We ran PBEsol on a (100) film of BiAlO3 (thickness ≈ 8 Å, indices referred to the ordered cell, Y substituted for the outermost Bi) and found that its conduction band minimum below the vacuum level is 3.2 eV. When the point defect As_{Si} in SrPt2CuSi2 (space group P-3m1) (substitution level 1/8) is calculated with HISS, the density of states within about 0.4 eV of the Fermi energy is 0.256 states/eV per atom. We ran r2SCAN on the point defect Ag_{Mg} in orthorhombic MgGeN2 (substitution level 1/8) and found that its lattice constant a is 5.500 Å, its lattice parameter b is 6.684 Å, its c is 5.179 Å, its average distance from the impurity site to the 4 nearest atoms is 2.247 Å and its volumetric strain based on volume per atom is 1.376 %. When the MgBe2Se3 (010) surface (space group Cc) (17.3 Å slab) is calculated with TASK, the conduction band minimum below the vacuum level is 2.0 eV. We ran HSE06 on Zr8Si (space group I4/mmm) and found that its volume is 22 Å3/atom. When ordered CoSeBr0.25Cl0.75 (space group P1) is calculated with LDA, the conduction-band effective mass is 0.59 m₀. When the CaPtPdGa2 (100) surface (space group P4/nmm) (4.1 Å slab) is calculated with v2-sregTM, the WF is 3.8 eV. When KRbLi2Te2 (space group P4mm) is calculated with r2SCAN+D3(BJ), the conduction-band effective mass is 0.27 m₀. When a sheet of GeP (space group R3m) (4 layers) is calculated with BEEF-vdW, the theoretical direct band gap is 1.357 eV. Experiment gives bulk GeP (C2/m) a band gap of 0.9 eV. When ordered WPd6In0.5Ga0.5 (space group I4/mmm) is calculated with PET-OMat-S (machine-learned potential), the volume is 15 Å3/atom. When a neutral Si vacancy (site 2 of 2) in Ti2Si (space group P31m) (27-atom cell, Si-rich) is calculated with r2SCAN, the E_f is 3.7 eV. When a sheet of Cu2SnCl6 (space group R-3) (2 layers) is calculated with MGGAC (remark: doubtful: the run may have ended in a false, metastable or unconverged electronic or spin state), the ionization potential (IP) is 6.0 eV.